First-principles data

rVV10 gives AsSeI (P2₁/m) a computed smallest direct gap of 1.180 eV. WC gives ZrBa₂Li₂S₅ (C2/m) (-1% (001) biaxial strain) a computed smallest direct gap of 1.145 eV. HSE06+D3(BJ) gives SnZrHf₂Se₈ (P3m1) a computed smallest direct gap of 1.724 eV. r2SCAN predicts that Ge7Si3 (R3m) (+1.6% biaxial strain in the (11-20) plane) has a computed smallest direct gap of 0.704 eV. WC gives TaScSr₂O₆ (I4/m) a computed smallest direct gap of 3.487 eV. r²SCAN+SOC gives CdPb2Zn2Se5 (R3m) (on the lattice of CdHg2Zn2Se5) a computed smallest direct gap of 1.195 eV. rev-vdW-DF2 gives Al₂Mg₂Se₃Te₂ (P3̄m1) a computed smallest direct gap of 2.051 eV. MN12-SX gives BiAgOSe (P4/nmm) (-1.5% (110) biaxial strain) a computed smallest direct gap of 1.391 eV. In the lab, Cd0.5Zn0.5S0.5Se0.5 (wurtzite, P63mc) shows a band gap of 2.45 eV (film, 300 K, optical transmission). RS-DDH predicts that CdZnSSe (Pmm2) has a computed smallest direct gap of 1.971 eV. HSE06 gives RbCs₃Te₂ (P4̄m2) (in the Cs₃RbSe₂ lattice) a computed smallest direct gap of 2.872 eV. In experiments on HfS3 (monoclinic ZrSe3-type, P21/m), the smallest direct gap is 2.3 eV (nanostructure, UV-vis-NIR absorption). HSE06+D3 gives HfS₃ (hafnium trisulfide) (P2₁/m) (under uniaxial strain of +3% in the [010] direction) a computed smallest direct gap of 2.118 eV, an E(ε) − E(0) of 8.319 meV per atom and a uniaxial stress σ (positive in tension) of 4.334 GPa. PBEsol predicts that La2ZnPtO6 (R-3) has a computed smallest direct gap of 1.818 eV. When Al0.75Ga0.25N (alloy, wurtzite, P63mc) is measured, the band gap is 5.25 eV (film, 300 K, deep-UV photoluminescence). GW (G₀W₀@PBE) predicts that Al₃GaN₄ (R3m) (+2% (0001) biaxial strain) has a computed smallest direct gap of 4.351 eV. HISS gives Ti₃ZrS₈ (R3̄m) (under an applied pressure of 3 GPa) a computed smallest direct gap of 0.578 eV. DD-RSH-CAM predicts that Al₂SiTe (I4̄2d) has a computed smallest direct gap of 1.551 eV. HISS gives Zn₃Cd₃S₂Te₄ (P3m1) a computed smallest direct gap of 1.259 eV. DD-r²SCANH gives ScYRb₂Se₄ (P2/m) (under uniaxial strain of -1.2% in the [001] direction) a computed smallest direct gap of 3.144 eV. DSH+SOC predicts that NbTa₂K₃O₉ (P3̄m1) has a computed smallest direct gap of 4.387 eV. r2SCAN gives Zn₄BeS₂Se₃ (R3m) a computed smallest direct gap of 2.261 eV. HSE06 gives Ba₃As₂Bi (P6̄2m) a computed smallest direct gap of 1.057 eV. In experiments on MoO3 (orthorhombic alpha-MoO3, Pnma), the smallest direct gap is 3.2 eV (nanostructure, diffuse reflectance spectroscopy). PBEsol gives β′-molybdenum trioxide (+2% (001) biaxial strain) a computed smallest direct gap of 1.204 eV. When unstrained GaN (zincblende, F-43m) is measured, the band gap is 3.28 eV. SCAN gives zinc-blende gallium nitride (F4̄3m) (-2.4% (001) biaxial strain) a computed smallest direct gap of 2.301 eV. CAM-B3LYP+SOC gives AlGa₃P₂Sb₂ (R3m) (under uniaxial strain of -1.2% in the [112̄0] direction) a computed smallest direct gap of 2.488 eV, an E(ε) − E(0) of 1.362 meV per atom and a uniaxial stress σ (positive in tension) of -1.499 GPa. PBEsol0 gives B7P2As3Sb2 (R3m) a computed smallest direct gap of 2.845 eV.